First-principles data

When WC-type HfS is calculated with r2SCAN, the DOS at E<sub>F</sub> is 0.057 per eV per atom.
We ran r2SCAN+rVV10 shifted to the HSE06 gap on YInSeS (space group P-6m2) and found that its computed absorption onset energy minus bandgap is 1.27 eV, its energy at which direct absorption first reaches 10 per micrometre is 2.86 eV, its direct optical absorption coefficient α at λ = 589 nm is 0.00 per μm and its maximum theoretical PV efficiency for a 0.5-micrometer-thick absorber (direct absorption only) is 5.3 %.
When Sr<sub>2</sub>Mg(BO<sub>3</sub>)<sub>2</sub> (space group C2/m) is calculated with r2SCAN, the computed bandgap is 5.46 eV. In the lab, it shows an optical gap of 7.21 eV (single crystal, UV cut-off edge in transmission).
When 193Ir Mössbauer spectroscopy of RhIr<sub>2</sub>Sn<sub>4</sub> (space group C2/m) is calculated with r2SCAN, the isomeric shift of iridium referred to Ir metal is -0.43 mm/s.
We ran r2SCAN on NaCaHgF<sub>6</sub> (space group P4<sub>2</sub>nm) and found that its magnitude of m<sub>s</sub>(Hg) with SOC is 0.33 μ_B.
We ran r2SCAN on MnNb<sub>3</sub>Se<sub>6</sub> (space group P6<sub>3</sub>22) and found that its magnetic moment on the manganese atom is 4.22 μ_B.
We ran r2SCAN on LaPtAu4 (space group R3m) (remark: metallic, and in good metals electrons carry most of the heat) and found that its bulk-to-shear modulus ratio is 3.92, its longitudinal wave velocity is 3.39 km/s, its S-wave velocity V<sub>S</sub> is 1.48 km/s, its mean acoustic wave velocity is 1.67 km/s, its Debye temp. is 183 K and its amorphous limit of the lattice thermal conductivity is 0.48 W/(m K).
We ran r2SCAN+rVV10 on AsP2 (space group C2/m) and found that its bulk modulus B is 25 GPa.
When Nb2MoSe4S2 (space group R3m) is calculated with r2SCAN+rVV10, the mean atomic volume is 20.9 Å3/atom.
We ran r2SCAN on Rb3AuH4 (space group Pmmn) and found that its formation energy relative to the convex hull is 34 meV/atom, its E<sub>coh</sub> is 2.13 eV atom⁻¹, its calculated density is 4.51 g cm⁻³ and its formation energy E<sub>f</sub> calculated with spin–orbit coupling (SOC) is -0.256 eV atom⁻¹.
When Sc<sub>3</sub>Ag<sub>2</sub> (space group P4/mmm) is calculated with r2SCAN, the Sc 3d partial density of states at the Fermi level per eV per Sc atom is 0.93 and the Ag 4d partial density of states at the Fermi level per eV per Ag atom is 0.060.
We ran r2SCAN on La<sub>2</sub>MgRh<sub>5</sub>B<sub>2</sub> (space group P4/mbm) and found that its reflectance at a wavelength of 450 nm is 44 %, its reflectance at a wavelength of 550 nm is 44 %, its reflectance at a wavelength of 633 nm is 46 % and its reflectance at a wavelength of 650 nm is 47 %.